First-principles data

## Bi<sub>3</sub>Sc<sub>6</sub>Se<sub>2</sub>Te (No. 12)
TM results
D(E) averaged from about 0.4 eV below to about 0.4 eV above E<sub>F</sub>: 0.512 states/eV per atom

## Au<sub>4</sub>Cd<sub>2</sub>La<sub>5</sub>Y (No. 107), fixed La<sub>5</sub>YAu<sub>4</sub>Zn<sub>2</sub> cell
OFR2 results
D(E) averaged from about 0.4 eV below to about 0.4 eV above E<sub>F</sub>: 0.898 states/eV per atom

## Ag<sub>3</sub>AlSn<sub>2</sub>Sr<sub>6</sub> (No. 5), under uniaxial strain of +2% in the [001] direction, other dimensions fixed
AM05 results
D(E) averaged from about 0.4 eV below to about 0.4 eV above E<sub>F</sub>: 0.705 states/eV per atom

## C<sub>2</sub>CrN<sub>4</sub>Nb<sub>4</sub>V (No. 8), (100) in-plane biaxial strain of -1.5%
r2SCAN meta-GGA results
D(E) averaged from about 0.4 eV below to about 0.4 eV above E<sub>F</sub>: 0.359 states/eV per atom
strain-induced change in total energy: 10.39 meV per atom
average in-plane stress (σ<sub>xx</sub> + σ<sub>yy</sub>)/2 (tensile > 0): -11.19 GPa

## Mo<sub>2</sub>PbSn<sub>3</sub> (No. 42)
r2SCAN+SOC results
D(E) averaged from about 0.4 eV below to about 0.4 eV above E<sub>F</sub>: 0.465 states/eV per atom
ΔE<sub>mix</sub> vs. I4/mcm MoSn<sub>2</sub> and I4/mcm MoPb<sub>2</sub>: 11.41 meV per atom

## Ag<sub>2</sub>Ga<sub>2</sub>PdPt<sub>3</sub> (No. 107)
DFT (PBEsol) results
D(E) averaged from about 0.4 eV below to about 0.4 eV above E<sub>F</sub>: 0.257 states/eV per atom
G<sub>H</sub>: 58.40 GPa
isotropic Young's modulus in the Voigt–Reuss–Hill (VRH) scheme: 158.3 GPa
highest Gamma-point phonon wavenumber of the calculated cell: 228.5 1/cm
ΔE<sub>mix</sub> vs. P4/mmm Pt<sub>2</sub>AgGa and P4/mmm Pd<sub>2</sub>AgGa: -4.503 meV per atom
Poisson's ratio (Voigt–Reuss–Hill average): 0.355

## Hg<sub>2</sub>Sr (No. 65)
r2SCAN-L results
remark: doubtful: the cell's symmetry or starting geometry may have kept it from a lower structure
D(E) averaged from about 0.4 eV below to about 0.4 eV above E<sub>F</sub>: 0.602 states/eV per atom

## Li<sub>5</sub>Na (No. 189)
DFT-LDA results
D(E) averaged from about 0.4 eV below to about 0.4 eV above E<sub>F</sub>: 0.467 states/eV per atom
highest Gamma-point phonon wavenumber of the calculated cell: 289.1 1/cm
enthalpy of mixing ΔH<sub>mix</sub> with respect to pure P63/mmc sodium and P63/mmc lithium: 29.44 meV per atom

## iron germanide (No. 221)
WC results
D(E) averaged from about 0.4 eV below to about 0.4 eV above E<sub>F</sub>: 0.555 states/eV per atom

## Pt6SnPb5 (R32), -0.75% biaxial strain in the (0001) plane
r2SCAN+SOC results
D(E) averaged from about 0.4 eV below to about 0.4 eV above E<sub>F</sub>: 0.430 states/eV per atom
strain-induced change in total energy: 1.602 meV per atom
average in-plane stress (σ<sub>xx</sub> + σ<sub>yy</sub>)/2 (tensile > 0): -1.539 GPa

## niobium tungsten titanium carbide (NbW₄TiC₆) (P6̄m2)
rMS-RPBEl results
D(E) averaged from about 0.4 eV below to about 0.4 eV above E<sub>F</sub>: 0.404 states/eV per atom
spin polarization ratio near the Fermi energy: 15.06 %
max. atomic spin moment m<sub>s</sub>: 0.417 μB

## GeSi<sub>3</sub>V<sub>4</sub> (No. 146)
HSE06 hybrid DFT results
D(E) averaged from about 0.4 eV below to about 0.4 eV above E<sub>F</sub>: 0.368 states/eV per atom
highest Gamma-point phonon wavenumber of the calculated cell: 467.9 1/cm
ΔE<sub>mix</sub> vs. P213 VGe and P213 VSi: 7.086 meV per atom

## Mo<sub>2</sub>NiPtTi<sub>8</sub> (No. 139)
r2SCAN+rVV10 results
D(E) averaged from about 0.4 eV below to about 0.4 eV above E<sub>F</sub>: 1.241 states/eV per atom

## CoNb<sub>10</sub>Rh (No. 12), (100) in-plane biaxial strain of -3%
rVV10 results
D(E) averaged from about 0.4 eV below to about 0.4 eV above E<sub>F</sub>: 0.873 states/eV per atom

## MnNiRhSc (No. 47)
optB86b-vdW results
D(E) averaged from about 0.4 eV below to about 0.4 eV above E<sub>F</sub>: 0.520 states/eV per atom
spin polarization ratio near the Fermi energy: -25.78 %
max. atomic spin moment m<sub>s</sub>: 3.626 μB

## BiNi<sub>6</sub>Sb (No. 65)
DFT (PBEsol) results
D(E) averaged from about 0.4 eV below to about 0.4 eV above E<sub>F</sub>: 0.915 states/eV per atom
G<sub>H</sub>: 48.12 GPa
isotropic Young's modulus in the Voigt–Reuss–Hill (VRH) scheme: 132.3 GPa
highest Gamma-point phonon wavenumber of the calculated cell: 251.8 1/cm
ΔE<sub>mix</sub> vs. I4/mmm Ni<sub>3</sub>Sb and I4/mmm Ni<sub>3</sub>Bi: 5.016 meV per atom
Poisson's ratio (Voigt–Reuss–Hill average): 0.375

## PtSb<sub>2</sub>Zr<sub>6</sub> (No. 189)
r2SCAN meta-GGA results
D(E) averaged from about 0.4 eV below to about 0.4 eV above E<sub>F</sub>: 0.661 states/eV per atom

## BaPtSn (No. 187)
rev-vdW-DF2 results
D(E) averaged from about 0.4 eV below to about 0.4 eV above E<sub>F</sub>: 0.783 states/eV per atom

## Al<sub>2</sub>P (No. 12)
optB86b-vdW results
D(E) averaged from about 0.4 eV below to about 0.4 eV above E<sub>F</sub>: 0.389 states/eV per atom

## Mg<sub>3</sub>NbPt<sub>6</sub>Ta<sub>2</sub> (No. 65)
HSEsol results
D(E) averaged from about 0.4 eV below to about 0.4 eV above E<sub>F</sub>: 0.286 states/eV per atom
highest Gamma-point phonon wavenumber of the calculated cell: 331.5 1/cm

## MgSc<sub>2</sub>Zn (No. 65)
rVV10 results
D(E) averaged from about 0.4 eV below to about 0.4 eV above E<sub>F</sub>: 0.988 states/eV per atom

## B2 PdCu (Pm-3m)
DFT-LDA results
D(E) averaged from about 0.4 eV below to about 0.4 eV above E<sub>F</sub>: 1.109 states/eV per atom

## Ge<sub>3</sub>PbTi<sub>8</sub> (No. 44)
r2SCAN meta-GGA results
D(E) averaged from about 0.4 eV below to about 0.4 eV above E<sub>F</sub>: 0.741 states/eV per atom

## LaNNi<sub>2</sub>P (No. 63)
r2SCAN meta-GGA results
D(E) averaged from about 0.4 eV below to about 0.4 eV above E<sub>F</sub>: 0.622 states/eV per atom
highest Gamma-point phonon wavenumber of the calculated cell: 490.7 1/cm

## Y₂Mn₂FeCoGe₄ (C222)
PBEsol+SOC results
D(E) averaged from about 0.4 eV below to about 0.4 eV above E<sub>F</sub>: 0.723 states/eV per atom
maximum on-site orbital magnetic moment (absolute value): 0.030 μB

## WC-type MoN (P-6m2)
r2SCAN meta-GGA results
D(E) averaged from about 0.4 eV below to about 0.4 eV above E<sub>F</sub>: 0.544 states/eV per atom
G<sub>H</sub>: 178.7 GPa
isotropic Young's modulus in the Voigt–Reuss–Hill (VRH) scheme: 461.8 GPa
elastic tensor component C<sub>11</sub>: 636.8 GPa
elastic tensor component C<sub>12</sub>: 185.4 GPa
elastic tensor component C<sub>13</sub>: 238.1 GPa
measured: MoN (P63mc): shear modulus 190 GPa (ultrasonic sound velocities)

## TiC (Immm), on the lattice of TiB
DFT (PBEsol) results
D(E) averaged from about 0.4 eV below to about 0.4 eV above E<sub>F</sub>: 0.169 states/eV per atom

## GaIn<sub>3</sub>Mg<sub>2</sub>Pd<sub>6</sub> (No. 65)
HSE12s results
D(E) averaged from about 0.4 eV below to about 0.4 eV above E<sub>F</sub>: 0.306 states/eV per atom

## MgRh<sub>2</sub>W (No. 65)
r2SCAN+rVV10 results
D(E) averaged from about 0.4 eV below to about 0.4 eV above E<sub>F</sub>: 0.567 states/eV per atom

## Hg<sub>7</sub>Se<sub>4</sub>Te<sub>3</sub> (No. 160)
DFT (PBEsol) results
remark: doubtful
D(E) averaged from about 0.4 eV below to about 0.4 eV above E<sub>F</sub>: 0.431 states/eV per atom

## BaIn<sub>2</sub>O<sub>6</sub>Sr (No. 225)
DFT (PBEsol) results
D(E) averaged from about 0.4 eV below to about 0.4 eV above E<sub>F</sub>: 0.824 states/eV per atom
G<sub>H</sub>: 50.45 GPa
isotropic Young's modulus in the Voigt–Reuss–Hill (VRH) scheme: 131.7 GPa
highest Gamma-point phonon wavenumber of the calculated cell: 678.5 1/cm
Poisson's ratio (Voigt–Reuss–Hill average): 0.306
polycrystalline P-wave velocity: 5.356 km/s

## AgAuCa<sub>6</sub>In<sub>4</sub> (No. 139)
DFT (PBEsol) results
D(E) averaged from about 0.4 eV below to about 0.4 eV above E<sub>F</sub>: 0.522 states/eV per atom